1. monoclinic MgWO₄: optB88-vdW bulk modulus 142 GPa; vs experiment: bulk modulus 160 GPa (wolframite, powder, high-pressure x-ray diffraction)
2. Ga1 N1: r2SCAN-L lattice constant a 3.199 Å, lattice constant c 5.214 Å; vs experiment: a = 3.19, c = 5.18 Å (2H)
3. tetragonal Na₃PS₄ (P-42₁c): HSE06 calculated band gap 3.44 eV; vs experiment: band gap 4.05 eV (powder, UV-vis diffuse reflectance)
4. Heusler Ni₂NbGa (Fm-3m): rev-vdW-DF2 volume 13.2 Å³/atom
5. Cs2HfF6 (P-3m1): rVV10 lattice constant a 6.370 Å, lattice constant c 4.934 Å; vs experiment: a = 6.39, c = 5 Å (hexagonal, powder, X-ray diffraction card)
6. B1 Br3 O7 Pb7 (C2/c): vdW-DF-cx lattice constant a 16.075 Å, lattice constant b 8.954 Å, lattice constant c 21.186 Å, cell angle β 96.93 degrees
7. tetragonal spinel LiZnNbO4 (P4322): r2SCAN energy of formation -2.47 eV/atom
8. B3 Cr5 (I4/mcm): r2SCAN-L net moment 0.00 μB/atom
9. half-Heusler TiCoSb (F-43m): PBE+U net moment 0.00 μB/atom
10. Ba2 Cu1 O6 Te1 (C2/m): PBE (remark: it relaxed far from the starting structure; the highest of several in any direction) LO phonon at Γ 638 cm⁻¹
11. C15 ZrZn₂: PBE+D3 spin moment of Zr 0.52 μB
12. defect chalcopyrite HgGa₂Se₄: HSE06+D3 lattice constant a 5.679 Å, lattice constant c 10.716 Å; vs experiment: a = 5.715, c = 10.78 Å (defect chalcopyrite, 298 K)
13. O11 Pr2 Te4 (C2/c): r2SCAN+rVV10 energy of formation -2.01 eV/atom
14. Ba1 O9 Te4 (C2/c): B3LYP calculated least direct gap 4.91 eV
15. Ni3P (I-4): r2SCAN elastic constant C33 299 GPa, elastic constant C44 69.1 GPa, elastic constant C66 80.6 GPa
16. pyrite FeS₂ (Pa-3): AM05 net moment 0.00 μB/atom
17. zinc-blende BeS (F-43m), on the r2SCAN structure: G₀W₀@PBE calculated least direct gap 7.30 eV
18. hP12-WB2 (P63/mmc): revTPSS energy of formation -0.38 eV/atom
19. Ba1 Mn2 P2 (I4/mmm): optB88-vdW energy of formation -0.85 eV/atom
20. Co3 Nb1 (P6₃mc): PBE0 volume 13.2 Å³/atom
21. hcp Sc (P63/mmc): BEEF-vdW isotropic shear modulus 29.9 GPa, isotropic Young's modulus 75.5 GPa, isotropic Poisson's ratio 0.263, elastic constant C11 94.0 GPa, elastic constant C12 35.4 GPa, elastic constant C13 35.8 GPa; vs experiment: shear modulus 29.1 GPa (hexagonal), Young's modulus 75.5 GPa (hcp), Poisson's ratio 0.279 (polycrystal, 295 K), C11 99.3 GPa (hcp, single crystal, 298 K), C12 39.7 GPa (295 K, measured values compiled by Hearmon), C13 29.4 GPa (single crystal)
22. cubic GaV₄S₈: PBEsol lattice constant a 9.508 Å; vs experiment: a = 9.665 Å (295 K, synchrotron powder X-ray diffraction)
23. α-Al₂O₃ (R-3c): revPBE+D3 longitudinal speed of sound 10.6 km/s, transverse speed of sound 6.26 km/s, Debye temperature 1007 K; vs experiment: longitudinal speed of sound 10.845 km/s (corundum, polycrystal, 298 K, ultrasonic interferometry), transverse speed of sound 6.373 km/s (polycrystal, 298 K, ultrasonic interferometry), Debye temperature 1050 K (α, approximate value)
24. F3 In1 (R-3c): PBE energy of formation -2.50 eV/atom; vs experiment: formation enthalpy -1189 kJ/mol
25. Ga1 Nd1 O3 (Pnma): B3LYP (remark: the highest polar mode's) TO phonon at Γ 564 cm⁻¹
26. Gd1 Si1 (Pnma): r2SCAN cohesive energy 5.18 eV per atom
27. Mo1 O5 V1 (P4/n), on the r2SCAN+U+rVV10 structure: G₀W₀@r2SCAN+U with spin-orbit coupling calculated band gap 2.70 eV; vs experiment: optical gap 0.9 eV (direct allowed plot, lower of two edges, photoacoustic spectroscopy)
28. almandine garnet Fe₃Al₂Si₃O₁₂: HSEsol calculated least direct gap 3.69 eV
29. PdCrO2 (R-3m): MS2 elastic constant C33 556 GPa, elastic constant C44 52.9 GPa, elastic constant C66 74.3 GPa
30. Na2Te (Fm-3m), on the r2SCAN+rVV10 structure: G₀W₀@r2SCAN calculated band gap 4.01 eV
31. B6 Si1 (Pm-3m): vdW-DF2 isotropic shear modulus 38.1 GPa, isotropic Young's modulus 105 GPa, isotropic Poisson's ratio 0.375, elastic constant C11 378 GPa, elastic constant C12 20.2 GPa, elastic constant C13 20.2 GPa; vs experiment: B6 Si1 (orthorhombic, Pnnm): Young's modulus 330 GPa
32. Pb3 Sc5 (P6₃/mcm): PBEsol energy of formation -0.54 eV/atom; vs experiment: formation enthalpy -490.4 kJ/mol (high-temperature direct synthesis calorimetry)